Calculated properties

Calculations on Cd<sub>3</sub>Se<sub>2</sub>Te (I-4m2, #119) with M06-SX yield a calculated electronic band gap of 1.38 eV.
With r²SCAN+D3(BJ)-ATM, we obtain for Ti<sub>5</sub>GeSb<sub>2</sub> (I4/mcm, #140) a calculated electronic band gap of 0.00 eV.
With DFT-r2SCAN, we obtain for the Rb<sub>2</sub>GeClBr<sub>3</sub> (100) surface (Immm, #71) (slab thickness = 7.8 Å) a calculated electronic band gap of 1.75 eV.
Calculations on BaPt3 (R-3m) with DFT-HSE06 yield a calculated electronic band gap of 0.00 eV.
With DFT-r2SCAN, we obtain for the Pd<sub>6</sub>SnTe<sub>2</sub> (10-10) surface (P-62m, #189) (slab thickness = 6.4 Å) a calculated electronic band gap of 0.00 eV.
Calculations on Sr2GeSe4 (Ama2) with DFT-HSE06 yield a calculated electronic band gap of 2.77 eV. When it is measured, the band gap is 2.0 eV (optical).
With r²SCAN+SOC, we obtain for a (0001) film of Li (about 15 Å thick, with Ag for the outermost Li) a calculated electronic band gap of 0.00 eV.
Calculations on the ordered Zr<sub>0.75</sub>Ti<sub>0.25</sub>O<sub>2</sub> (100) surface (Cmmm, #65) (slab thickness = 10.1 Å) with DFT (LDA) yield a calculated electronic band gap of 2.26 eV.
Calculations on the (100) surface of TiVN (P21/c) (10.0 Å film) with PBEsol+DMFT yield a calculated electronic band gap of 0.00 eV.
Calculations on Hf2TiTe6 (P-31m) with r²SCAN-L yield a calculated electronic band gap of 0.00 eV.
With DFT-HSE06, we obtain for the (100) surface of Na2InGaSe4 (I-4) (6.7 Å film) a calculated electronic band gap of 2.11 eV.
With GW (G0W0@r²SCAN), we obtain for Rb<sub>5</sub>CuO<sub>2</sub>Te (P4/mmm, #123) a calculated electronic band gap of 2.12 eV.
Calculations on the Ca<sub>2</sub>CdAsSb (100) surface (Cmc2<sub>1</sub>, #36) (slab thickness = 8.8 Å) with DFT-HSE06 yield a calculated electronic band gap of 1.08 eV.
Calculations on the (100) surface of ZrGaSe (P4/nmm) (9.1 Å film) with HISS yield a calculated electronic band gap of 0.00 eV.
Calculations on Mg<sub>2</sub>TiGeN<sub>4</sub> (Pmn2<sub>1</sub>, #31) with DFT-PBEsol yield a calculated electronic band gap of 2.60 eV.
Calculations on the (11-20) surface of NiCu3Al3 (R3m) (4.0 Å film) with HSEsol yield a calculated electronic band gap of 0.00 eV.
Calculations on BaSr2Mg2As4 (C2/m) with DFT-r2SCAN yield a calculated electronic band gap of 0.00 eV.
Calculations on the (100) surface of Ti2Ru (I4/mmm) (6.1 Å film) with r²SCAN+rVV10 yield a calculated electronic band gap of 0.00 eV.
Calculations on the MoCo<sub>3</sub>Si<sub>5</sub> (11-20) surface (P3m1, #156) (slab thickness = 5.7 Å) with HISS yield a calculated electronic band gap of 0.00 eV.
With DFT-HSE06, we obtain for the (110) surface of B19 TiPt (Pmma) (4.7 Å film) a calculated electronic band gap of 0.00 eV.
Calculations on Sc<sub>3</sub>CoZn<sub>2</sub> (P4/mmm, #123) with DFT-HSE06 yield a calculated electronic band gap of 0.00 eV.
With DFT-HSE06, we obtain for a (010) surface slab of copper indium sulfide (ca. 8 Å thick, in the ordered crystal's own setting, outermost S sites occupied by Te) a calculated electronic band gap of 1.95 eV.
Calculations on magnesium orthostannate (Pbam, #55) with TASK yield a calculated electronic band gap of 4.99 eV.
With DFT-r2SCAN, we obtain for a (110) surface slab of Co<sub>2</sub>Pt<sub>2</sub>NiAl (roughly 8 Å in thickness, outermost Al sites occupied by Cu) a calculated electronic band gap of 0.00 eV.